First-principles data

TiHfCN in R3m / PET-OMat-S (machine-learned potential) / mean atomic volume: 11.1 A^3/atom
In2TeSe in Cm / PBE+D3(BJ) / mean atomic volume: 32.4 A^3/atom
β-MnO2 in P4_2/mnm / PW91 (remark: not the ground state) / mean atomic volume: 9.5 A^3/atom; vs observed: volume = 9.30 Å³/atom (diffraction)
ordered YSc0.5In1.5AlN4 in Pm / PET-MAD-S 1.6 (machine-learned potential) / mean atomic volume: 11.8 A^3/atom
MoTa3O8 in Cm / SevenNet-0 (machine-learned potential) / mean atomic volume: 14.1 A^3/atom
Sc9B3InSn2 in P-3m1 / PW91 / mean atomic volume: 20.2 A^3/atom
Li2AgGe in R-3m / DFT-r2SCAN / mean atomic volume: 15.2 A^3/atom; vs observed: volume = 15.20 Å³/atom (150 K, diffraction)
K2Sb2HfS6 in P-3 / MACE-MPA-0 (machine-learned potential) / mean atomic volume: 28.0 A^3/atom
Ag7Au5In2Sn2 in I-42m / DFT-PBEsol / mean atomic volume: 18.0 A^3/atom
ScNb2VB4 in Amm2 / MACE-MPA-0 (machine-learned potential) / mean atomic volume: 11.1 A^3/atom
CrTaO4 in Cmmm / PET-OMat-S (machine-learned potential) / mean atomic volume: 11.3 A^3/atom
ordered ZnGa1.5Al0.5O4 in R-3m / DFT-PBEsol / mean atomic volume: 10.2 A^3/atom